{"compound": "SbBN2", "space_group": "P-3m1, No. 164", "method": "rev-vdW-DF2", "remark": "doubtful", "average electron effective mass [mₑ]": 0.58}
{"compound": "willemite-II Si3N4", "space_group": "I-43d", "system": "+1.5% uniaxial strain along [111], other dimensions held", "method": "HSE06@PBE", "theoretical smallest direct gap [eV]": 5.607, "experiment": "unstrained Si3N4 (Fd-3m): band gap 4.85 eV (powder, soft X-ray emission and absorption)"}
{"compound": "Pb4SSe2Te", "space_group": "Cm, No. 8", "system": "+0.75% biaxial strain parallel to (100)", "method": "PBEsol", "atomic volume [Å³/atom]": 29}
{"compound": "Mn2Ir4HgGe", "space_group": "R-3m", "system": "on the lattice of Mn2Co4HgGe", "method": "LDA", "N(E) within ~0.2 eV of E_F [states/eV per atom]": 0.827, "spin polarization ratio near the Fermi energy [%]": 13.40, "highest spin moment of any atom [μ_B]": 2.763}
{"compound": "Ru3ZrN4", "space_group": "C2/m, No. 12", "method": "LDA", "theoretical band gap [eV]": 0.0}
{"compound": "Ga2BSbAs2", "space_group": "P3m1, No. 156", "method": "PET-OMAD-S (machine-learned potential)", "lowest optical-branch frequency at the BZ center (negative for an imaginary mode) [1/cm]": 50.40}
{"compound": "Sn2GeSi3Sb8", "space_group": "Pm", "method": "PBEsol", "atomic volume [Å³/atom]": 30}
{"compound": "Co2PtNi2", "space_group": "R3m, No. 160", "system": "+1.2% biaxial strain parallel to (0001)", "method": "EAM (force field)", "total energy per atom referenced to zero strain [meV/atom]": 3.265, "direction-averaged in-plane stress σ_ip (positive for tension) [GPa]": 3.575}
{"compound": "spinel Na2WO4", "method": "PBEsol", "a [Å]": 9.110, "mass density [g cm⁻³]": 5.163, "⟨d_NN⟩ [Å]": 1.959, "d_min(W–first shell) [Å]": 1.787, "distance from W to its farthest first-shell neighbor [Å]": 1.787, "experiment": "a = 9.108 Å (spinel)"}
{"compound": "Zr2NbMo2C5", "space_group": "I4/mmm, No. 139", "method": "PET-MAD-S 1.6 (machine-learned potential)", "remark": "without LO-TO splitting", "top zone-centre optical mode [1/cm]": 660}
{"compound": "Ag2NiO2F", "space_group": "P-3m1, No. 164", "method": "PBE+U", "total magnetic moment per atom [Bohr magnetons per atom]": 0.2}
{"compound": "ZnTiWO6", "space_group": "Cm, No. 8", "system": "uniaxially strained by -1% along [100]", "method": "LDA", "remark": "doubtful", "average electron effective mass [mₑ]": 1.49}